Calculated properties

## FeNi3B2 (Fmm2, No. 42), biaxial ε∥ = -0.75%, (100) plane
DFT (PBE) results
D(E) averaged from about 0.2 eV below to about 0.2 eV above EF: 0.800 states/eV per atom
spin polarization near EF: -29.39 %
maximum local spin moment: 1.824 Bohr magnetons
strain energy: 1.295 meV/atom
half-trace of the in-plane stress tensor (compression negative): -3.130 GPa

## Ba2Bi (I4/mmm, No. 139), biaxial ε∥ = +2%, (001) plane
SCAN results
D(E) averaged from about 0.2 eV below to about 0.2 eV above EF: 0.465 states/eV per atom

## TaMo3 (P2/m, No. 10)
DFT (PBE) results
D(E) averaged from about 0.2 eV below to about 0.2 eV above EF: 0.441 states/eV per atom
⟨vF⟩: 7.225 10⁵ m/s

## L12 NbRh3
DFT (PBEsol) results
D(E) averaged from about 0.2 eV below to about 0.2 eV above EF: 0.550 states/eV per atom
⟨vF⟩: 5.309 10⁵ m/s
arithmetic mean of the Voigt and Reuss shear moduli: 167.3 GPa
polycrystalline Young's modulus (Hill): 419.5 GPa
stiffness matrix element C11: 450.5 GPa
stiffness matrix element C12: 200.6 GPa

## CrNbCSi (R3m, No. 160), biaxial ε∥ = -2.4%, (0001) plane
DFT (r2SCAN) results
D(E) averaged from about 0.2 eV below to about 0.2 eV above EF: 0.423 states/eV per atom
⟨vF⟩: 4.509 10⁵ m/s
spin polarization near EF: -5.32 %
maximum local spin moment: 2.027 Bohr magnetons

## Ag2In (P63/mmc, No. 194), pressurized to 10 GPa
PBEsol+SOC results
D(E) averaged from about 0.2 eV below to about 0.2 eV above EF: 0.194 states/eV per atom

## SnSi3C2Ge2 (Pmm2, No. 25)
DFT (LDA) results
D(E) averaged from about 0.2 eV below to about 0.2 eV above EF: 0.276 states/eV per atom

## In3PSb2 (I4/mmm, No. 139), pressurized to 2 GPa
DFT (PBEsol) results
D(E) averaged from about 0.2 eV below to about 0.2 eV above EF: 0.569 states/eV per atom

## Na2CdSi (F-43m, No. 216)
DFT (PBE) results
remark: doubtful
D(E) averaged from about 0.2 eV below to about 0.2 eV above EF: 0.061 states/eV per atom

## WVS2Te2, two-dimensional (2D) nanosheet
DFT (PBE) results
D(E) averaged from about 0.2 eV below to about 0.2 eV above EF: 0.569 states/eV per atom
spin polarization near EF: -25.81 %
maximum local spin moment: 0.293 Bohr magnetons

## alpha′-Ag3In (Pm-3m, No. 221)
WC results
D(E) averaged from about 0.2 eV below to about 0.2 eV above EF: 0.309 states/eV per atom
⟨vF⟩: 12.10 10⁵ m/s

## rock-salt zirconium mononitride
DFT (PBEsol) results
D(E) averaged from about 0.2 eV below to about 0.2 eV above EF: 0.325 states/eV per atom
⟨vF⟩: 10.39 10⁵ m/s
arithmetic mean of the Voigt and Reuss shear moduli: 162.6 GPa
polycrystalline Young's modulus (Hill): 406.2 GPa
stiffness matrix element C11: 589.8 GPa
stiffness matrix element C12: 110.2 GPa
measured: shear modulus = 159 GPa (NaCl type), Young's modulus = 510 GPa (fcc), C11 = 471 GPa (295 K, neutron scattering), C12 = 88 GPa (rock salt)

## PtCu (Pm-3m, No. 221)
revPBE results
D(E) averaged from about 0.2 eV below to about 0.2 eV above EF: 1.055 states/eV per atom
⟨vF⟩: 3.097 10⁵ m/s

## NbCd (Pmma, No. 51), biaxial ε∥ = +0.5%, (001) plane
optB88-vdW results
D(E) averaged from about 0.2 eV below to about 0.2 eV above EF: 0.834 states/eV per atom
⟨vF⟩: 3.646 10⁵ m/s

## HfVSe4 (Cmmm, No. 65)
WC results
D(E) averaged from about 0.2 eV below to about 0.2 eV above EF: 0.633 states/eV per atom
spin polarization near EF: 81.08 %
maximum local spin moment: 1.431 Bohr magnetons

## InVTe3 (P3m1, No. 156), biaxial ε∥ = +2%, (0001) plane
DFT (LDA) results
D(E) averaged from about 0.2 eV below to about 0.2 eV above EF: 0.684 states/eV per atom
spin polarization near EF: 94.45 %
maximum local spin moment: 1.967 Bohr magnetons

## Pt (Fm-3m)
DFT (LDA) results
D(E) averaged from about 0.2 eV below to about 0.2 eV above EF: 1.735 states/eV per atom
⟨vF⟩: 4.442 10⁵ m/s

## W4Mo3 (Fmmm), +1% biaxial strain in the (001) plane
LAK results
D(E) averaged from about 0.2 eV below to about 0.2 eV above EF: 0.433 states/eV per atom
strain energy: 4.448 meV/atom
half-trace of the in-plane stress tensor (compression negative): 4.627 GPa

## Li2Cl3 (R-3c, No. 167)
DFT (LDA) results
D(E) averaged from about 0.2 eV below to about 0.2 eV above EF: 0.685 states/eV per atom

## hexagonal Ni2In (P63/mmc), at 6 GPa
DFT (r2SCAN) results
remark: doubtful
D(E) averaged from about 0.2 eV below to about 0.2 eV above EF: 0.590 states/eV per atom

## Au4InGe (R3, No. 146)
DFT (r2SCAN) results
D(E) averaged from about 0.2 eV below to about 0.2 eV above EF: 0.340 states/eV per atom

## Zr6FeTe2 (P-62m, No. 189)
DFT (PBE) results
D(E) averaged from about 0.2 eV below to about 0.2 eV above EF: 0.821 states/eV per atom

## HfVS4 (P-3m1), -3.6% biaxial strain in the (0001) plane
DFT (LDA) results
remark: doubtful
D(E) averaged from about 0.2 eV below to about 0.2 eV above EF: 0.506 states/eV per atom
maximum local spin moment: 0.308 Bohr magnetons

## Pd2AuHg (Fm-3m, No. 225)
RPBE results
D(E) averaged from about 0.2 eV below to about 0.2 eV above EF: 0.287 states/eV per atom
⟨vF⟩: 8.161 10⁵ m/s